{"formula": "CaMgPt₆O₈", "sg": "Pm3̄", "xc": "DFT-PBE", "DOS near EF (about ±0.4 eV) [states/eV per atom]": 0.217}
{"formula": "Sc4Ga3BN8", "sg": "Pm", "xc": "DFT (LDA)", "remark": "doubtful: it includes the strain energy of another functional's geometry", "formation energy [eV/atom]": -1.32}
{"formula": "Ta₂NbN₃", "sg": "P6̄", "case": "+1% isotropic strain within the (101̄0) plane", "xc": "DFT-PBE", "calculated band-gap energy [eV]": 0.00}
{"formula": "Cs2RbGe3I9", "sg": "P-3m1", "xc": "HSE06@PBE", "calculated minimum vertical band gap [eV]": 1.011}
{"formula": "Pb3Hf2O7", "sg": "I4/mmm", "xc": "DFT-PBEsol", "harmonic mean of the directional hole effective masses [mₑ]": 0.520}
{"formula": "BiTaS₂Se₂", "sg": "P3m1", "case": "at p = 3 GPa", "xc": "PBE+D3(BJ)", "a [Å]": 3.443, "lattice constant c [Å]": 12.25, "mass per unit volume [g/cm³]": 8.084, "mean nearest-neighbour (NN) spacing [Å]": 2.644, "minimum distance from Se to its nearest neighbors [Å]": 2.611, "longest Se–X distance (X = first-shell neighbor) [Å]": 2.956}
{"formula": "HfZrSnS6", "sg": "P3m1", "xc": "HSE06@PBE", "calculated minimum vertical band gap [eV]": 2.510}
{"formula": "Fe₄Co", "sg": "Fmmm", "xc": "MEAM (force field)", "volume per atom [A^3/atom]": 11.6}
{"formula": "HgZn₅S₄Se₂", "sg": "Cm", "case": "+1.5% biaxial strain in (001), no Poisson relaxation", "xc": "DFT-PBE", "me* [mₑ]": 0.11}
{"formula": "Ga₂AlN₃", "sg": "P3m1", "case": "at p = 9 GPa", "xc": "GLLB-SC", "calculated band-gap energy [eV]": 4.24, "experimental value": "Ga2AlN3 (alloy, P63mc): band gap 4.09 eV (film, photoluminescence peak)"}
{"formula": "ReSTe", "sg": "R3m", "xc": "r2SCAN+rVV10", "DOS near EF (about ±0.2 eV) [states/eV per atom]": 0.750, "average Fermi velocity [10⁵ m/s]": 3.117}
{"formula": "InBN₂", "sg": "P6̄m2", "xc": "rev-vdW-DF2", "volume per atom [A^3/atom]": 14.5}